Calculated properties

At the PW91 level, PbSnSTe in R3m (remark: doubtful: it includes the strain energy of another functional's geometry) shows an E$_{form}$ of -0.40 eV per atom.
At the PET-OMAD-S (machine-learned potential) level, orthorhombic Ga$_4$AlAs$_5$ in Imm2 shows an E$_{form}$ of -0.33 eV per atom.
At the DFT-PBE level, trigonal Ba$_3$SrTa$_2$O$_9$ in P-3m1 shows an E$_{form}$ of -2.96 eV per atom.
At the PBE+D2 level, a nanosheet of rhombohedral scandium(III) telluride in R-3m (1-layer) (remark: doubtful: it includes the strain energy of another functional's geometry) shows an E$_{form}$ of -1.09 eV per atom.
According to PET-OMat-S (machine-learned potential), a nanosheet of monoclinic NbMo$_2$S$_3$Se$_3$ in Cm (1-layer) (remark: doubtful: it includes the strain energy of another functional's geometry) has an E$_{form}$ of -0.84 eV per atom.
At the DFT-PBE level, a sheet of 3R-TaS2 in R3m (1 layer) (remark: doubtful: it includes the strain energy of another functional's geometry) shows an E$_{form}$ of -1.13 eV per atom.
According to DFT-PBEsol, orthorhombic ZrTiSi$_2$ in Pmn2$_1$ has an E$_{form}$ of -0.92 eV per atom.
According to revPBE+D3(BJ), trigonal In$_2$SeS in P-3m1 has an E$_{form}$ of -0.54 eV per atom.
At the DFT-PBEsol level, Tl3Br2I in P-6m2 shows an E$_{form}$ of -0.82 eV per atom.
According to optB86b-vdW, monoclinic Si$_4$Ge$_2$CSn in Pm (remark: doubtful: it includes the strain energy of another functional's geometry) has an E$_{form}$ of 0.26 eV per atom.
At the DFT-PBEsol level, monoclinic Hf$_2$PbSi$_3$N$_8$ in C2 (remark: doubtful) shows an E$_{form}$ of -0.87 eV per atom.
At the DFT-PBE level, ScSbSe2Te in R3m (remark: doubtful: it includes the strain energy of another functional's geometry) shows an E$_{form}$ of -0.84 eV per atom.
At the PET-OMAD-S (machine-learned potential) level, cubic In$_4$P$_3$N in P-43m shows an E$_{form}$ of -0.07 eV per atom.
According to PET-MAD-S 1.6 (machine-learned potential), A15 Zr$_3$Au has an E$_{form}$ of -0.37 eV per atom.
At the DFT-r2SCAN level, cubic Ba$_2$ZrTaO$_6$ in Fm-3m shows an E$_{form}$ of -3.38 eV per atom.
According to revPBE, TiNbAl4 in Amm2 (remark: doubtful: it includes the strain energy of another functional's geometry) has an E$_{form}$ of -0.34 eV per atom.
At the DFT-r2SCAN level, tetragonal CaZnBiF in P4/nmm shows an E$_{form}$ of -1.77 eV per atom.
According to revPBE, monoclinic Al$_5$Ga$_3$PAs$_7$ in Cm has an E$_{form}$ of -0.45 eV per atom.
According to DFT-PBE, CsCl-type RuTi has an E$_{form}$ of -0.75 eV per atom. As measured, it has a formation enthalpy of -0.7981 eV/atom (calorimetry).
At the DFT-r2SCAN level, tetragonal Zr$_5$Te$_4$ in I4/m shows an E$_{form}$ of -0.97 eV per atom.
According to DFT-PBE, InGaNAs in R3m has an E$_{form}$ of 0.21 eV per atom.
At the DFT (LDA) level, rhombohedral TlGaTeS in R3m (remark: doubtful: it includes the strain energy of another functional's geometry) shows an E$_{form}$ of -0.22 eV per atom.
According to DFT-PBE, NbMnB2 in Amm2 has an E$_{form}$ of -0.55 eV per atom.
According to DFT-PBE, cubic cadmium(II) oxide in F-43m (remark: doubtful: it includes the strain energy of another functional's geometry) has an E$_{form}$ of -0.97 eV per atom. In experiments on CdO (fcc, Fm-3m), the formation enthalpy is -258.2 kJ/mol (298 K).
At the DFT-PBE level, rhombohedral ZnNi$_3$TiSiO$_8$ in R3m (remark: doubtful: it includes the strain energy of another functional's geometry) shows an E$_{form}$ of -1.68 eV per atom.
According to MACE-MPA-0 (machine-learned potential), orthorhombic K$_3$TaSb$_2$O$_9$ in Cmmm has an E$_{form}$ of -2.05 eV per atom.
According to DFT (LDA), monoclinic WMoTe$_4$ in P2$_1$/m (remark: doubtful: it includes the strain energy of another functional's geometry) has an E$_{form}$ of -0.20 eV per atom.
According to SevenNet-0 (machine-learned potential), MgZnSSe in P3m1 has an E$_{form}$ of -1.03 eV per atom.
At the DFT (LDA) level, γ-gallium(II) selenide in R3m (remark: doubtful: it includes the strain energy of another functional's geometry) shows an E$_{form}$ of -0.53 eV per atom. Experimentally, GaSe (phase not stated) has a formation enthalpy of -38 kcal/mol, or -0.824 eV/atom (298 K).
At the MACE-MPA-0+D3(BJ) (machine-learned potential) level, ZnO in F-43m shows an E$_{form}$ of -1.57 eV per atom. As measured, ZnO (zincite, P63mc) has a formation enthalpy of -348.28 kJ/mol (298 K).
At the MACE-MPA-0 (machine-learned potential) level, monoclinic Mg$_4$ZnHg$_3$Se$_2$Te$_6$ in Cm shows an E$_{form}$ of -0.61 eV per atom.
At the PET-OMAD-S+D3(BJ) (machine-learned potential) level, a nanosheet of rhombohedral BiSbSeTe$_2$ in R3m (1-layer) shows an E$_{form}$ of -0.11 eV per atom.